Calculated properties

According to LDA, Ba3ZnAs2O (space group P4/mmm) has a volume per atom of 31 Å^3/atom.
At the LDA level, Sc2FeCo3 (space group R-3m, No. 166) (-0.8% biaxial strain in the (0001) plane) (remark: doubtful) shows a volume per atom of 12 Å^3/atom.
According to rev-vdW-DF2, TaCoS2 (space group P21/c, No. 14) (at 6 GPa) has a volume per atom of 16 Å^3/atom.
At the LDA level, Al2Cu (space group P-3m1, No. 164) shows a volume per atom of 14 Å^3/atom. As measured, Al2Cu (I4/mcm) has a volume of 14.96 Å³/atom (diffraction).
According to PBEsol, VCr2GaB4 (space group Pmmm, No. 47) has a volume per atom of 9 Å^3/atom.
At the PBEsol level, Y2ScGaN4 (space group C2/m, No. 12) shows a volume per atom of 12 Å^3/atom.
At the PET-OMat-S (machine-learned potential) level, MoTa3Co7Cu (space group P3m1) shows a volume per atom of 13 Å^3/atom.
According to PBEsol, LuGeTeO6 (space group P312, No. 149) has a volume per atom of 12 Å^3/atom.
According to OFR2, Ti5Al11 (space group P4mm, No. 99) has a volume per atom of 16 Å^3/atom.
According to r²SCAN, CrIr3 (space group Pm-3m) (+1.5% uniaxial strain along [111]) has a volume per atom of 14 Å^3/atom.
According to TPSS, SrTaNO2 (space group Pmc21, No. 26) (+2% uniaxial strain along [010]) has a volume per atom of 14 Å^3/atom.
At the PBEsol level, double perovskite Ca3WO6 (+1% biaxial strain in the (100) plane) shows a volume per atom of 13 Å^3/atom. As measured, unstrained Ca3WO6 (P21/c) has a volume of 12.91 Å³/atom (diffraction).